Simulation summary

BaSrAg2Bi2 (Pnnm), (031) surface
functional: r2SCAN+rVV10
work function: 3.48 eV

Sc2GaAl (Fm-3m)
functional: r²SCAN
bulk modulus: 82 GPa

InPdCoSc (P4/nmm)
functional: r²SCAN
shear modulus: 60 GPa
Young's modulus: 155 GPa

Sc3O5 (P1)
functional: r²SCAN
energy above competing phases: 92 meV/atom
cohesive energy: 6.81 eV/atom

FeGa3 (P42/mnm)
functional: r²SCAN
volume: 15.5 Å³ per atom
measured: volume = 16.07 Å³/atom (diffraction)

BaNaAsO4 (P3m1)
functional: HSE
magnetic moment: 0.00 μB per atom

Nb2InSn (Pm)
functional: r²SCAN
density: 8.30 g/cm³
energy above competing phases: 169 meV/atom
cohesive energy: 4.64 eV/atom
states at Fermi level: 0.45 per eV per atom

FeLuGe2 (Cmcm), (170) slab, spin-restricted
functional: GGA-PBEsol
surface energy: 1.24 J/m²

AlMoB2O6 (R32)
functional: r2SCAN+U
bulk modulus: 209 GPa

TiTeF8 (P21/c)
functional: r2SCAN+rVV10
theoretical band gap: 4.06 eV

Cd3Hg2Se5 (P3_121)
functional: r2SCAN+rVV10
formation energy: -0.50 eV per atom

AlMnF7 (Pmmn)
functional: r2SCAN+U
density: 2.61 g/cm³
energy above competing phases: 24 meV/atom

Na13Sn4TcO18 (C2)
functional: r2SCAN+rVV10
density: 4.49 g/cm³
energy above competing phases: 22 meV/atom
cohesive energy: 4.29 eV/atom

SiO2 (Cmc2_1)
functional: HSE
theoretical band gap: 7.65 eV
measured: SiO2 (phase not stated): band gap = 8.95 eV

Bi2CaTeSe3 (R3m)
functional: r²SCAN
density: 6.35 g/cm³
energy above competing phases: 21 meV/atom
cohesive energy: 3.28 eV/atom

IrFe2MnO6 (C2/m)
functional: r2SCAN+U
formation energy: -1.47 eV per atom